DFT results

- intermetallic Al2Rh in P4/mmm, tetragonal: r²SCAN ρ_calc 5.206 g/cm^3, average nearest-neighbor distance 2.536 Å, lattice constant a 4.240 Å, unit cell dimension c 2.784 Å, average distance from the Rh site to its 8 nearest neighbors 2.536 Å
- intermetallic Au2InAl3 in Fmm2, orthorhombic: GGA-PBEsol ρ_calc 8.948 g/cm^3, average nearest-neighbor distance 2.696 Å, lattice constant a 5.530 Å, lattice parameter b 9.163 Å, unit cell dimension c 8.638 Å, average distance from the Au site to its 10 nearest neighbors 2.767 Å
- In2BAlSbAs3 in Cm, monoclinic: GGA-PBEsol ρ_calc 5.248 g/cm^3, average nearest-neighbor distance 2.365 Å, lattice constant a 13.83 Å, lattice parameter b 4.034 Å, unit cell dimension c 7.062 Å, β (conventional cell) 99.50 °
- YAl4BN6 in P3m1, trigonal: GGA-PBEsol ρ_calc 3.745 g/cm^3, average nearest-neighbor distance 1.839 Å, lattice constant a 3.120 Å, unit cell dimension c 15.35 Å, average distance from the Y site to its 4 nearest neighbors 2.142 Å
- LiEuHfWO6 in F-43m, cubic: GGA-PBEsol ρ_calc 8.102 g/cm^3, average nearest-neighbor distance 2.124 Å, lattice constant a 7.969 Å, average distance from the Li site to its 12 nearest neighbors 2.818 Å
- intermetallic Fe2MnPt3Ni2 in Cmmm, orthorhombic: GGA-PBEsol ρ_calc 14.06 g/cm^3, average nearest-neighbor distance 2.588 Å, lattice constant a 7.285 Å, lattice parameter b 7.487 Å, unit cell dimension c 3.764 Å, average distance from the Mn site to its 12 nearest neighbors 2.615 Å
- aluminum hafnium tantalum carbide Al4HfTaC5 in R3m, rhombohedral: GGA-PBEsol ρ_calc 6.986 g/cm^3, average nearest-neighbor distance 2.049 Å, lattice constant a 3.276 Å, unit cell dimension c 40.47 Å, average distance from the Ta site to its 6 nearest neighbors 2.284 Å
- inverse perovskite Sc3InC: GGA-PBEsol ρ_calc 4.750 g/cm^3, average nearest-neighbor distance 2.440 Å, lattice constant a 4.506 Å, average distance from the Sc site to its 2 nearest neighbors 2.253 Å; vs measured: a = 4.54 Å (powder)